{"formula": "TiO2", "sg": "Pnma", "xc": "GGA-PBEsol", "theoretical widest gap in the density of states around EF [eV]": 3.160, "theoretical HOMO-LUMO gap [eV]": 3.160, "lab value": "TiO2 (phase not stated): band gap 3.05 eV (above 800 K)"}
{"formula": "Ti4C3N", "sg": "Pm-3m", "case": "Zr substituting for Ti (next to 4 C and 2 N), 1 in 16", "xc": "GGA-PBEsol", "ΔE_sub [eV]": 0.5}
{"formula": "InGaNSb", "sg": "R3m", "case": "(11-20) surface, 3.9 Å film", "xc": "LDA", "theoretical bandgap [eV]": 1.6}
{"formula": "PbSiC2", "sg": "R3m", "case": "Bi substituting for Pb, under -1% of biaxial strain in the (0001) plane (on the ordered crystal's own axes), 25% Bi", "xc": "GGA-PBE", "a [Å]": 3.384, "c [Å]": 17.42, "mean dopant-site bond length (CN = 4) [Å]": 2.285, "volumetric strain based on volume per atom [%]": 2.015}
{"formula": "Nb2WMo", "sg": "Cmmm", "case": "(010) surface, 9.1 Å film", "xc": "PET-MAD-S 1.6 (machine-learned potential)", "surface energy per unit area [J/m²]": 2.6}
{"formula": "ZrNb3C4", "sg": "R-3m", "case": "Hf dopant on a Zr site, 1 in 4", "xc": "r²SCAN", "average DOS within approximately ±0.4 eV of the Fermi level [states/eV per atom]": 0.320}
{"formula": "hexagonal-diamond Ge (0001)", "case": "6.7 Å film, hydrogen-capped", "xc": "GGA-PBEsol", "E_vac − E_CBM [eV]": 4.0}
{"formula": "ordered Hf0.5Ti0.5O2 (100)", "sg": "Pmma", "case": "5.8 Å film", "xc": "WC", "remark": "doubtful: it includes the strain energy of another functional's geometry", "surface energy per unit area [J/m²]": 1.0}
{"formula": "ordered PdGe0.5Si0.5 (010)", "sg": "Pmc21", "case": "6.3 Å film", "xc": "GGA-PBE", "average distance from each atom to its closest neighbor [Å]": 2.456, "slab thickness between the outermost nuclei [Å]": 5.043, "shortest nearest-neighbor distance [Å]": 2.388}
{"formula": "TlIn2SbS4", "sg": "I-42m", "xc": "GGA-PBE", "theoretical bandgap [eV]": 0.7}
{"formula": "MgSnS2", "sg": "P4/mmm", "case": "(110) surface, 11.2 Å film", "xc": "PET-OMAD-S (machine-learned potential)", "surface energy per unit area [J/m²]": 0.2}
{"formula": "alpha-Si3N4", "sg": "P31c", "case": "neutral N vacancy (site 1 of 4), 28-atom cell", "xc": "HSE06@PBE", "theoretical widest gap in the density of states around EF [eV]": 1.912, "theoretical HOMO-LUMO gap [eV]": 1.208, "net spin magnetization integrated over the cell [Bohr magnetons]": 1, "maximum local spin moment [Bohr magnetons]": 0.208, "lab value": "undoped Si3N4 (P31c): optical gap 5.6 eV (powder, diffuse reflectance edge)"}
{"formula": "VNbC2 (11-20)", "sg": "P-6m2", "case": "8.8 Å film", "xc": "r²SCAN", "theoretical bandgap [eV]": 0.0}
{"formula": "GeSi2C2Sn", "sg": "P3m1", "case": "Ga dopant on a Ge site, 1 in 9", "xc": "r²SCAN", "remark": "doubtful", "ΔE_sub [eV]": 0.0}
{"formula": "AgGaNBr (11-20)", "sg": "R3m", "case": "5.0 Å film", "xc": "GGA-PBEsol", "E_vac − E_CBM [eV]": 4.8}
{"formula": "Hf3TiC4", "sg": "Pmmm", "case": "Ta substituting for Ti, 1 in 4", "xc": "GGA-PBEsol", "a [Å]": 3.215, "lattice constant b [Å]": 4.551, "c [Å]": 6.430, "mean dopant-site bond length (CN = 6) [Å]": 2.247, "volumetric strain based on volume per atom [%]": 0.371}